Volume: theory against experiment

### NaMn6(P3O10)(P2O7)2 (P21/m)
| source | value | notes |
|---|---|---|
| r2SCAN+U | 11.85 Å³/atom | calculated |
| lab | 11.73 Å³/atom | 293 K, diffraction |

### gamma-Ag5Cd8
| source | value | notes |
|---|---|---|
| r²SCAN | 19.32 Å³/atom | calculated |
| r2SCAN+rVV10 | 18.9 Å³/atom | calculated |
| lab | 19.00 Å³/atom | diffraction |

### Tl2AgI3 (R-3)
| source | value | notes |
|---|---|---|
| GGA-PBE | 37.45 Å³/atom | calculated |
| HSEsol | 33.83 Å³/atom | calculated |
| r2SCAN+rVV10 | 34.35 Å³/atom | calculated |
| lab | 34.87 Å³/atom | diffraction |

### C2H6N6 (P21/c)
| source | value | notes |
|---|---|---|
| r2SCAN+rVV10 | 8.14 Å³/atom | calculated |
| lab | 8.79 Å³/atom | 93 K, diffraction |

### C2H9B7Sb2 (Pna21)
| source | value | notes |
|---|---|---|
| r2SCAN+rVV10 | 10.93 Å³/atom | calculated |
| lab | 11.20 Å³/atom | 150 K, diffraction |

### Ba2HoRuO6 (Fm-3m)
| source | value | notes |
|---|---|---|
| r²SCAN | 14.46 Å³/atom | calculated |
| lab | 14.51 Å³/atom | diffraction |

### NbIrGe (Pnma)
| source | value | notes |
|---|---|---|
| MACE-MPA-0 (machine-learned potential) | 15.7 Å³/atom | calculated |
| GGA-PBEsol | 15.36 Å³/atom | calculated |
| DFT-LDA | 15.08 Å³/atom | calculated |
| r²SCAN | 15.58 Å³/atom | calculated |
| GGA-PBE | 15.85 Å³/atom | calculated |
| lab | 15.52 Å³/atom | diffraction |

### FeCl3 (R-3)
| source | value | notes |
|---|---|---|
| GGA-PBE | 27.71 Å³/atom | calculated |
| lab | 23.12 Å³/atom | diffraction |

### orthorhombic YP5O14
| source | value | notes |
|---|---|---|
| r²SCAN | 12.49 Å³/atom | calculated |
| lab | 12.38 Å³/atom | 296 K, diffraction |

### beta′-Eu2Mo3O12
| source | value | notes |
|---|---|---|
| r2SCAN+U | 17.36 Å³/atom | calculated |
| r²SCAN | 17.35 Å³/atom | calculated |
| lab | 17.17 Å³/atom | 300 K, diffraction |

### C15Bi2O15W3 (P-1)
| source | value | notes |
|---|---|---|
| r2SCAN+rVV10 | 16.66 Å³/atom | calculated |
| vdW-DF3-opt2 | 16.72 Å³/atom | calculated |
| r2SCAN+rVV10+SOC | 16.7 Å³/atom | calculated |
| rVV10 | 17.1 Å³/atom | calculated |
| DFT-LDA | 14.98 Å³/atom | calculated |
| lab | 17.61 Å³/atom | diffraction |

### Tl4S3 (P21/c)
| source | value | notes |
|---|---|---|
| r2SCAN+rVV10 | 27.73 Å³/atom | calculated |
| lab | 27.92 Å³/atom | diffraction |

### C6H14Cl4CoN2 (P21/c)
| source | value | notes |
|---|---|---|
| SevenNet-0+D3(BJ) (machine-learned potential) | 10.52 Å³/atom | calculated |
| rVV10 | 10.48 Å³/atom | calculated |
| r2SCAN+D3(BJ) | 10.44 Å³/atom | calculated |
| r2SCAN+rVV10 | 10.35 Å³/atom | calculated |
| HSE06+D3 | 10.77 Å³/atom | calculated |
| lab | 10.79 Å³/atom | 120 K, diffraction |

### Cs2(UO2)2(SeO4)3 (P-421m)
| source | value | notes |
|---|---|---|
| r²SCAN | 17.78 Å³/atom | calculated |
| lab | 17.23 Å³/atom | 150 K, diffraction |

### Cs2ZnGe3S8 (P21/c)
| source | value | notes |
|---|---|---|
| AM05 | 30.22 Å³/atom | calculated |
| GGA-PBE | 30.93 Å³/atom | calculated |
| BLYP | 34.19 Å³/atom | calculated |
| GGA-PBEsol | 27.76 Å³/atom | calculated |
| DFT-LDA | 25.23 Å³/atom | calculated |
| lab | 27.55 Å³/atom | 293 K, diffraction |

### vacancy-ordered double perovskite Rb2TiCl6
| source | value | notes |
|---|---|---|
| HSE | 28.86 Å³/atom | calculated |
| DFT-LDA | 24.22 Å³/atom | calculated |
| vdW-DF | 30.15 Å³/atom | calculated |
| GGA-PBEsol | 26.87 Å³/atom | calculated |
| GGA-PBE | 29.9 Å³/atom | calculated |
| lab | 27.13 Å³/atom | diffraction |